Calculated properties

Measurements on unstrained SnO (P4/nmm) find a smallest direct gap of 2.27 eV. We ran PBE+D3(BJ) on α-tin monoxide (biaxially strained by +3.6% in the (001) plane, cell otherwise fixed) and found that its calculated lowest direct bandgap is 1.914 eV. When a sheet of Sc<sub>2</sub>PCl<sub>2</sub>I (in-plane strain: +1.5%, biaxial) is calculated with GLLB-SC, the calculated lowest direct bandgap is 2.371 eV. We ran DFT (LDA) on Sr<sub>2</sub>InVO<sub>6</sub> (Fm-3m) ([110]–[001] shear strain: +2.25%) and found that its calculated lowest direct bandgap is 1.674 eV. When a sheet of AlGa<sub>5</sub>Se<sub>6</sub> (in-plane strain: +0.75%, biaxial) is calculated with HSE06@PBE, the calculated lowest direct bandgap is 2.629 eV. In the lab, LiNbO3 (R3c) shows a smallest direct gap of 3.8 eV (single crystal, optical absorption). We ran PBE0@PBE on lithium niobate (C2/m) and found that its calculated lowest direct bandgap is 6.444 eV. We ran HSE06@PBE on a sheet of Mg2SnBr6 (-1.5% biaxial strain in its plane) and found that its calculated lowest direct bandgap is 4.052 eV. When MgCdZnO<sub>3</sub> (Cm) (under 4 GPa) is calculated with DFT-PBEsol, the calculated lowest direct bandgap is 0.843 eV. We ran DFT (LDA) on Na5AgF6 (P2/m) (+1.6% uniaxial strain along [100]) and found that its calculated lowest direct bandgap is 2.238 eV. When PbSnC<sub>2</sub> (P-4m2) is calculated with HSE06+D3(BJ), the calculated lowest direct bandgap is 0.507 eV. We ran DFT (LDA) on scandium tantalate (P-4m2) (under 7.5 GPa) and found that its calculated lowest direct bandgap is 3.007 eV. When HfZrCl8 (P2) (at 4 GPa) is calculated with DFT-HSE06, the calculated lowest direct bandgap is 4.491 eV. In experiments on Cu2CdSnSe4 (tetragonal, I-42m) at ambient pressure, the band gap is 0.89 eV. When stannite copper cadmium tin selenide (under 4 GPa) is calculated with mBJ, the calculated lowest direct bandgap is 0.418 eV. When MgGeO3 (Pbca) at ambient pressure is measured, the optical gap is 5.68 eV (polycrystal, 295 K, diffuse reflectance). When clinoenstatite-type magnesium metagermanate (under 3 GPa) is calculated with rev-vdW-DF2, the calculated lowest direct bandgap is 2.591 eV. Experiment gives ZnSnO3 (R-3) an optical gap of 3.7 eV (at an unstated temperature, by optical absorption). When ilmenite-type zinc metastannate is calculated with revPBE+D3(BJ), the calculated lowest direct bandgap is 1.589 eV. Experiment gives Ba2BiTaO6 (R-3) a band gap of 3.2 eV (film, 40 nm, optical absorption). We ran DFT-PBE on rhombohedral Ba<sub>2</sub>BiTaO<sub>6</sub> (-1% (0001) biaxial strain) and found that its calculated lowest direct bandgap is 2.606 eV. We ran DFT-HSE06 on Pb<sub>2</sub>SnTiO<sub>6</sub> (P4mm) and found that its calculated lowest direct bandgap is 3.503 eV. We ran DFT-HSE06 on YScGa<sub>4</sub>N<sub>6</sub> (Cm) (+2.4% (001) biaxial strain) and found that its calculated lowest direct bandgap is 3.353 eV. We ran RPBE on Al<sub>3</sub>V<sub>3</sub>N<sub>8</sub> (R-3m) and found that its calculated lowest direct bandgap is 0.446 eV. We ran DFT-PBEsol on a sheet of Al<sub>2</sub>NCl (in-plane strain: +0.75%, biaxial) and found that its calculated lowest direct bandgap is 2.609 eV. As measured, BiTaO4 (P-1) has a band gap of 2.77 eV (powder, UV-visible diffuse reflectance). When bismuth tantalate (P-4m2) is calculated with DFT (LDA), the calculated lowest direct bandgap is 1.330 eV. We ran HSE03 on titanium orthosilicate (Cmmm) (cell parameters taken from SnSiO<sub>4</sub>) and found that its calculated lowest direct bandgap is 2.256 eV. In experiments on BaSrTi2O6 (alloy, Pm-3m), the smallest direct gap is 3.96 eV (film, optical transmittance). We ran GW (G₀W₀@PBE) on BaSrTi2O6 (P4mm) and found that its calculated lowest direct bandgap is 3.919 eV. We ran PBE0 on ordered ThNBr<sub>0.5</sub>Cl<sub>0.5</sub> (P2<sub>1</sub>/m) (+3% (001) biaxial strain) and found that its calculated lowest direct bandgap is 4.760 eV. We ran PBE+SOC on GeSc<sub>2</sub>Se<sub>2</sub>Te<sub>2</sub> (I-4m2) and found that its calculated lowest direct bandgap is 0.327 eV.